DFT results

When Sr16Sc31SbO64 (Cm) is calculated with HSE, the calculated energy band gap is 2.86 eV. When Rb2LiScCl6 (Fm-3m) is calculated with HSE, the calculated energy band gap is 5.35 eV. We ran HSE on huanghoite (BaCeC₂O₆F) and found that its calculated energy band gap is 4.61 eV. Experiment gives FeSe2 (orthorhombic, Pnnm) a band gap of 1.0 eV. We ran r²SCAN on FeSe₂ (P1) and found that its calculated energy band gap is 0.00 eV. We ran HSE on NbCoSn (F-43m) and found that its calculated energy band gap is 1.44 eV. When Ca₃TeO₆ (R-3) is calculated with HSE, the calculated energy band gap is 5.07 eV. Measurements on Cu2ZnGeS4 (Pmn21) find a band gap of 2.07 eV (10 K, polarized absorption). We ran HSE on Cu2ZnGeS4 (Pc) and found that its calculated energy band gap is 2.05 eV. In the lab, BaTiO3 (P4mm) shows a band gap of 3.2 eV (undoped). We ran HSE on BaTiO3 (Amm2) and found that its calculated energy band gap is 3.88 eV. When Ga₆Sr₅O₁₄ (P2₁/c) is calculated with HSE, the calculated energy band gap is 4.76 eV. When BiLuSrBaO₆ (P2₁) is calculated with HSE, the calculated energy band gap is 3.44 eV. When SnHPO₃ (P2₁/c) is calculated with HSE, the calculated energy band gap is 4.38 eV. We ran r²SCAN on MgIrSb (F-43m) and found that its calculated energy band gap is 0.00 eV. We ran r2SCAN+rVV10 on In₇PrSe₂₀ (Cm) (remark: 4f levels left out) and found that its calculated energy band gap is 1.05 eV. We ran HSE on BaScO3 (Pm-3m) and found that its calculated energy band gap is 0.00 eV. When 12R-CrNaCs₂F₆ is calculated with HSE, the calculated energy band gap is 5.92 eV. We ran HSE06 with spin-orbit coupling on K3InAs2 (Ibam) and found that its calculated energy band gap is 1.23 eV. As measured, NbSe2 (P63/mmc) has a band gap of 0 eV (a metal, no gap). When 3R-NbSe₂ is calculated with rev-vdW-DF2, the calculated energy band gap is 0.00 eV. When Zr4CuN2 (Cmcm) is calculated with HSE, the calculated energy band gap is 0.00 eV. When ZnCu₂SiTe₂Se₂ (C2) is calculated with HSE06+D3, the calculated energy band gap is 1.56 eV. When Ruddlesden-Popper ZrBa₂O₄ (I4/mmm) (start: r²SCAN) is calculated with GW (G₀W₀@r2SCAN), the calculated energy band gap is 5.20 eV. We ran r2SCANh on LuSc15W16N48 (R3) and found that its calculated energy band gap is 2.43 eV. When spinel ZnY₂Se₄ is calculated with r2SCAN+rVV10, the calculated energy band gap is 0.63 eV. When Bi3RuTa12O36 (P1) is calculated with HSE, the calculated energy band gap is 2.67 eV. We ran HSE on Ho₂Ge₂O₇ (P4₁2₁2) (remark: 4f levels left out) and found that its calculated energy band gap is 5.77 eV. When Na2Ti2Si2O9 (Pbcn) is calculated with HSE, the calculated energy band gap is 5.09 eV. We ran r²SCAN on Al₉As₈N (P1) and found that its calculated energy band gap is 1.39 eV. When Sc₇Sb₂Te₂ (Imm2) is calculated with r²SCAN, the calculated energy band gap is 0.00 eV. We ran HSE on Ga₃SiCN₃ (Pm) and found that its calculated energy band gap is 3.87 eV. As measured, RhLaO3 (Pnma) has a band gap of 1.35 eV. When RhLaO₃ (Pnma) is calculated with HSE, the calculated energy band gap is 2.14 eV. We ran r²SCAN on Al₂NpGe (P4/mmm) and found that its calculated energy band gap is 0.00 eV. When YTlTe₄ (P4/nbm) is calculated with HSE, the calculated energy band gap is 0.54 eV. We ran HSE on α-Cr₂SrO₄ and found that its calculated energy band gap is 4.54 eV.